Computed values

At the r2SCAN level, a (110) film of ScPtSn (about 9 Å thick, with Pd for the outermost Pt) shows a calculated band-gap energy of 0.00 eV.
At the HSE06 level, WNb2CN2 (P-6m2, no. 187) shows a calculated band-gap energy of 0.00 eV.
According to WC, Rh2MgSi(001) (Cmcm, no. 63) (14.0 Å film) has a calculated band-gap energy of 0.00 eV.
At the HSE06 level, AgLaOSe(100) (P4/nmm, no. 129) (6.1 Å film) shows a calculated band-gap energy of 1.43 eV.
At the PBEsol level, Rh4Fe16MoCr3 (P-43m, no. 215) (remark: doubtful) shows a calculated band-gap energy of 0.00 eV.
According to HSE06, the (11-20) surface of Ba2AgCu (R3m) (6.9 Å film) has a calculated band-gap energy of 0.00 eV.
According to HSE06, FeLiCl4 (I-4, no. 82) has a calculated band-gap energy of 3.51 eV.
According to HSE06, Pb4S3Se(100) (Pmmn, no. 59) (8.4 Å film) has a calculated band-gap energy of 1.84 eV.
At the WC level, Pt2ZrHf (P4mm, no. 99) shows a calculated band-gap energy of 0.00 eV.
According to TASK, a sheet of Au2BrI (P42cm) (1 layer) has a calculated band-gap energy of 2.38 eV.
According to HSE06, a (010) film of CaY2Te3 (about 9 Å thick, with Sr for the outermost Ca) has a calculated band-gap energy of 0.00 eV.
At the HSEsol level, Pt5Co3(110) (P4/mmm, no. 123) (7.6 Å film) shows a calculated band-gap energy of 0.00 eV.
At the r2SCAN+rVV10 level, MoWVGe6(100) (Fmm2, no. 42) (9.3 Å film) shows a calculated band-gap energy of 0.00 eV.
According to HSE06, Ru2LaGeN(100) (Cmcm, no. 63) (5.9 Å film) has a calculated band-gap energy of 0.00 eV.
At the HSE06 level, Zn6S5Te (C2) shows a calculated band-gap energy of 2.70 eV.
At the r2SCAN level, AlIn2Sb3 (Imm2) shows a calculated band-gap energy of 0.00 eV.
According to PBEsol, AuPtCa4 (P4/mmm, no. 123) has a calculated band-gap energy of 0.00 eV.
At the PBEsol level, the (001) surface of Nb8Pd (Fmmm) (6.9 Å film) shows a calculated band-gap energy of 0.00 eV.
According to HSE06, the (001) facet of silver ferrite (AgFeO2) (C2/c, no. 15) (7.4 Å film) (remark: doubtful) has a calculated band-gap energy of 2.24 eV. In the lab, bulk AgFeO2 (3-layer polytype, R-3m) shows an optical gap of 1.82 eV (powder, diffuse reflectance).
According to HSE06, RhCoV6 (Pm-3, no. 200) has a calculated band-gap energy of 0.00 eV.
According to HSE06, Cu2YAs2(11-20) (P-3m1, no. 164) (4.0 Å film) has a calculated band-gap energy of 0.00 eV.
According to GLLB-SC, lonsdaleite silicon has a calculated band-gap energy of 0.80 eV. Measurements on Si (P63/mmc) find a band gap of 1.2 eV (4-layer polytype, optical transmission).
According to PBEsol, Ni3Cs2Te4 (Fmmm, no. 69) has a calculated band-gap energy of 0.28 eV.
At the HSE06 level, Li2NaSb(110) (Fm-3m, no. 225) (12.0 Å film) shows a calculated band-gap energy of 1.22 eV.
At the HISS level, the (101) facet of manganese aluminum (MnAl) (P4/mmm, no. 123) (10.7 Å film) shows a calculated band-gap energy of 0.00 eV.
According to HSE06, a (11-20) film of HfLa2MgO6 (about 11 Å thick, with S for the outermost O) has a calculated band-gap energy of 4.23 eV.
At the revTPSS level, CuCoAl (P-62m) shows a calculated band-gap energy of 0.00 eV.
At the r2SCAN level, Hg2Cd4SeSTe4 (C222, no. 21) shows a calculated band-gap energy of 0.36 eV.
According to r2SCAN, InPdRhY(110) (F-43m, no. 216) (4.7 Å film) has a calculated band-gap energy of 0.00 eV.
At the HSE03 level, Zn3AuMg4(10-10) (R-3m, no. 166) (5.3 Å film) shows a calculated band-gap energy of 0.00 eV.
According to HSE06, the (101) surface of CoCuSn4 (P4/mmm) (7.2 Å film) has a calculated band-gap energy of 0.00 eV.
According to DD-PBE0, TlSO2F (P21/m) has a calculated band-gap energy of 6.60 eV.